Calculated properties

1. Mn₃RhN (space group Pm3̄m): PET-OMat-S (machine-learned potential) (remark: without LO-TO splitting) highest zone-center phonon 541 cm-1
2. Bi₂S₃, two-dimensional structure, -2% biaxial strain in its plane: DFT-r2SCAN (remark: without LO-TO splitting) highest zone-center phonon 300 cm-1
3. ordered Pd₂Ge₀.₅Sn₀.₅ (space group P6̄m2): MACE-MPA-0 (machine-learned potential) (remark: without LO-TO splitting) highest zone-center phonon 210 cm-1
4. Zr₄MgGeC₂ (space group P6̄m2): PET-MAD-S 1.6 (machine-learned potential) (remark: without LO-TO splitting) highest zone-center phonon 561 cm-1
5. cubic perovskite KNbO₃, +2.4% uniaxial strain along [111], other dimensions held: DFT-PBEsol (remark: without LO-TO splitting) highest zone-center phonon 478 cm-1 [measured: unstrained KNbO3 (cubic, Pm-3m): highest zone-centre phonon 815 cm⁻¹ (1180 K, LO3 mode, IR reflectance)]
6. CaMg₂PBi (space group P3m1), +3.6% biaxial strain in the (11-20) plane: WC (remark: without LO-TO splitting) highest zone-center phonon 274 cm-1
7. SrIn₂Si₂ (space group P4mm): PET-OMat-S (machine-learned potential) (remark: without LO-TO splitting) highest zone-center phonon 284 cm-1
8. HfO₂ (space group P4₂/mnm), on the lattice of TiO2: DFT-r2SCAN (remark: without LO-TO splitting) highest zone-center phonon 1035 cm-1 [measured: unstrained HfO2 (monoclinic, P21/c): highest zone-centre phonon 774 cm⁻¹ (highest Raman-active mode, Raman spectroscopy)]
9. rock-salt AgF: DFT-r2SCAN (remark: without LO-TO splitting) highest zone-center phonon 197 cm-1 [measured: zone-centre TO phonon 5.1 THz, or 170 cm⁻¹ (NaCl structure)]
10. SrCeO₃ (space group P3m1), -1.5% biaxial strain in the (0001) plane: DFT-PBE (remark: without LO-TO splitting) highest zone-center phonon 497 cm-1
11. ScInN2 (space group R-3m), +2% biaxial strain in the (10-10) plane, other dimensions held: DFT-PBE (remark: without LO-TO splitting) highest zone-center phonon 534 cm-1
12. SbNbSe₄ (space group Cmmm): PET-OMAD-S (machine-learned potential) (remark: without LO-TO splitting) highest zone-center phonon 225 cm-1
13. ordered Hf₀.₂₅Zr₀.₇₅S₂ (space group P4̄m2): vdW-DF (remark: without LO-TO splitting) highest zone-center phonon 370 cm-1
14. CuAu-type CuInSe₂, +3% uniaxial strain along [001]: PBE+D3(BJ) (remark: without LO-TO splitting) highest zone-center phonon 210 cm-1 [measured: unstrained CuInSe2 (I-42d): highest zone-centre phonon 212 cm⁻¹ (unpolarised far-infrared reflectivity)]
15. wurtzite GaN, +0.5% uniaxial strain along [11-20]: vdW-DF-cx (remark: without LO-TO splitting) highest zone-center phonon 659 cm-1 [measured: unstrained GaN (P63mc): highest zone-centre phonon 692 cm⁻¹ (300 K, inelastic x-ray scattering)]
16. ordered InP₀.₅As₀.₅ (space group R3m): r²SCAN+D4 (remark: without LO-TO splitting) highest zone-center phonon 309 cm-1
17. HgO (space group P3₂21), -0.75% biaxial strain in the (0001) plane: PBE+D3(BJ) (remark: without LO-TO splitting) highest zone-center phonon 551 cm-1
18. Ga₂SeTe₂, two-dimensional structure, on the lattice of Sb2SeTe2: PET-OMAD-S (machine-learned potential) (remark: without LO-TO splitting) highest zone-center phonon 183 cm-1
19. Mo2SSe2Te (space group P3m1), +1% biaxial strain in the (0001) plane: MACE-MPA-0+D3(BJ) (machine-learned potential) (remark: without LO-TO splitting) highest zone-center phonon 384 cm-1
20. Ba2PbSnO6 (space group P4/mmm): MACE-MPA-0 (machine-learned potential) (remark: without LO-TO splitting) highest zone-center phonon 608 cm-1
21. Ag₃Bi (space group Pm3̄m): PET-OMAD-S (machine-learned potential) (remark: without LO-TO splitting) highest zone-center phonon 126 cm-1
22. trigonal K₁.₅Na₀.₅SeO₄, -3% uniaxial strain along [1-100]: DFT-r2SCAN (remark: without LO-TO splitting) highest zone-center phonon 931 cm-1
23. elpasolite Cs₂AgSbCl₆: DFT-PBEsol (remark: without LO-TO splitting) highest zone-center phonon 269 cm-1 [measured: highest zone-centre phonon 288 cm⁻¹ (powder, Raman)]
24. Hg2Cd2S3Se (space group P3m1): Stillinger-Weber (force field) (remark: without LO-TO splitting) highest zone-center phonon 360 cm-1